DFT (PBE) predicts that Ta2N2PBr [Pc] has a density of 6.815 g/cm³, a mean distance to the nearest neighbour of 2.225 Å, a lattice constant a of 9.172 Å, a lattice constant b of 5.187 Å, a lattice constant c of 5.251 Å and a β of the conventional cell of 102.4 °.
DFT (PBE) predicts that beta-Si3N4 [No. 176] has a density of 3.134 g/cm³, a mean distance to the nearest neighbour of 1.744 Å, a lattice constant a of 7.661 Å, a lattice constant c of 2.925 Å and a mean distance from the Si site to its 4 nearest neighbours of 1.746 Å. Experimentally, it has a density of 3.2 g/cm³ (ceramic, hot-pressed, >95% Si3N4) and a = 7.608, c = 2.911 Å (hexagonal, 298 K, hexagonal form with the shorter c axis).
rev-vdW-DF2 predicts that PbSi2S [No. 8] (pressure: 3 GPa) has a density of 5.830 g/cm³, a mean distance to the nearest neighbour of 2.406 Å, a shortest distance from Si to its first shell of neighbours of 2.170 Å, a longest distance from Si to its first shell of neighbours of 3.230 Å and a change in volume of -14.92 %.
DFT (PBEsol) gives In3GaP3As [Pmm2] a density of 4.910 g/cm³, a mean distance to the nearest neighbour of 2.473 Å, a lattice constant a of 4.105 Å, a lattice constant b of 8.237 Å, a lattice constant c of 5.822 Å and a mean distance from the As site to its 4 nearest neighbours of 2.600 Å.
DFT (PBE) predicts that NaBiSe2 [No. 74] has a density of 6.011 g/cm³, a mean distance to the nearest neighbour of 2.968 Å, a lattice constant a of 8.406 Å, a lattice constant b of 12.10 Å and a lattice constant c of 8.473 Å. Experiment gives NaBiSe2 (NaCl type, disordered cations, Fm-3m) a density of 6.4 g/cm³ (powder, pycnometer).
DFT (r2SCAN) gives tetragonal ZrO2 a density of 6.036 g/cm³, a lattice constant a of 3.601 Å, a lattice constant c of 5.228 Å and a mean distance from the Zr site to its 4 nearest neighbours of 2.074 Å. In experiments on it, the density is 6.16 g/cm³ (tetragonal) and a = 5.11 Å (tetragonal, face-centred fluorite-type cell).
DFT (PBEsol) predicts that cotunnite-type BaCl2 has a density of 4.049 g/cm³, a mean distance to the nearest neighbour of 3.089 Å, a lattice constant a of 7.782 Å, a lattice constant b of 4.687 Å, a lattice constant c of 9.366 Å and a mean distance from the Ba site to its 7 nearest neighbours of 3.125 Å. As measured, it has a density of 3.91 g/cm³ (orthorhombic) and a = 7.878, b = 4.731, c = 9.415 Å (diffraction, on the paper's own axes).
DFT (PBEsol) predicts that KSbO3 [Fd-3m] has a density of 4.815 g/cm³, a mean distance to the nearest neighbour of 2.125 Å, a lattice constant a of 10.48 Å and a shortest distance from K to another atom of 2.638 Å.